Task: estimate the BEEF-vdW result for Pb4SnSe2Te3 (space group R3m) (remark: doubtful: it includes the strain energy of another functional's geometry).
Answer: formation enthalpy -0.45 eV atom⁻¹

Task: estimate the MACE-MPA-0 (machine-learned potential) result for Y6Ir4AgAu (space group I4/mmm).
Answer: lowest Γ-point phonon frequency excluding acoustic modes (imaginary reported as negative) 47.77 cm-1

Q: What does HSE06 give for Al2 C2 Cr3 Mo1 (space group P3m1)?
A: The C33 is 389.7 GPa, the C44 is 167.4 GPa, the Poisson's ratio (Hill) is 0.210, the longitudinal wave velocity of the polycrystalline aggregate is 8.400 km/s, the polycrystalline transverse sound velocity is 5.091 km/s and the θ_D^el is 747.0 K.

Q: What does r²SCAN give for Ag2 Al1 Ga1 S1 Te3 (space group P1)?
A: The average electron effective mass is 0.14 m_e.

Task: estimate the r²SCAN result for Mg1 S3 Zn2 (space group P-3m1).
Answer: formation enthalpy -1.00 eV atom⁻¹

Task: estimate the PBEsol result for BaPtN (space group P42/mmc).
Answer: formation enthalpy -0.73 eV atom⁻¹

Task: estimate the PBEsol+D3 result for carbon ditelluride (CTe2) (space group P42/mnm) (remark: doubtful).
Answer: average electron effective mass 0.48 m_e

Q: What does PBEsol give for Mn3 Ni4 Pt4 (space group Immm) (remark: not the ground state)?
A: The atomic volume is 12.7 Å³/atom.

Q: What does r²SCAN give for Ni1 Si3 Ti1 (space group Cmmm)?
A: The DOS within ~0.2 eV of E_F is 0.261 states/eV per atom.

Q: What does MS-B86bl give for Fe3 N2 (space group I4/mmm) (↑↓↑↓ spin stacking of (100) planes)?
A: The atomic volume is 9.4 Å³/atom.

Q: What does Stillinger-Weber (force field) give for Cd6 S2 Se5 Zn1 (space group R3m) (ε_biax = -1.2% in the (0001) plane)?
A: The energy difference ΔE with respect to the unstrained lattice is 2.998 meV atom⁻¹ and the average in-plane stress (σ_xx + σ_yy)/2 (tensile > 0) is -1.558 GPa.

Q: What does LDA give for C10H10F2CdN6O2 (space group P-1)?
A: The hole conductivity effective mass (directional harmonic mean) is 2.931 m_e.

Q: What does OFR2 give for Ta4NbV3Fe4 (space group P2/m)?
A: The DOS within ~0.4 eV of E_F is 1.136 states/eV per atom.

Q: What does MACE-MPA-0 (machine-learned potential) give for Mn3 Mo1 Te4 (space group P-43m)?
A: The lowest Γ-point phonon frequency excluding acoustic modes (imaginary reported as negative) is -46.06 cm-1.

Q: What does MACE-MPA-0 (machine-learned potential) give for Mn1 Pd2 Pt9 (space group P4/mmm)?
A: The formation enthalpy is -0.15 eV atom⁻¹.

Task: estimate the rMGGAC result for Fe1 O6 Sb2 (space group P-31c).
Answer: DOS within ~0.4 eV of E_F 0.279 states/eV per atom, DOS spin polarization near E_F -82.85 % and highest spin moment of any atom 3.942 Bohr magnetons

Task: estimate the PBEsol result for LaNiO3 (space group R-3c).
Answer: atomic volume 10.9 Å³/atom
In the lab, it shows a volume of 11.25 Å³/atom (diffraction).

Q: What does HSE06 give for 1T-manganese ditelluride?
A: The magnetization M is 1.06 μ_B/atom.

Task: estimate the r²SCAN result for Hf1 Po1 (space group F-43m).
Answer: volumetric mass density 8.846 g/cm3, mean NN distance 2.869 Å, lattice constant a 6.626 Å and closest interatomic contact involving hafnium 2.869 Å

Q: What does r²SCAN give for In1 Rh2 V2 (space group I4/mmm)?
A: The DOS within ~0.2 eV of E_F is 0.700 states/eV per atom.

Task: estimate the PET-OMAD-S (machine-learned potential) result for Al4 As3 In2 P3 (space group P3m1).
Answer: atomic volume 23.3 Å³/atom

Task: estimate the PBEsol result for TaB12 (space group Fm-3m) (remark: without LO-TO splitting).
Answer: ω_max(Γ) 1153 cm-1

Task: estimate the optB88-vdW result for Ti4 W5 (space group P-3m1).
Answer: DOS within ~0.2 eV of E_F 1.267 states/eV per atom

Task: estimate the PET-MAD-S 1.6 (machine-learned potential) result for Ge1 Pb5 Y4 (space group C2/m).
Answer: formation enthalpy -0.56 eV atom⁻¹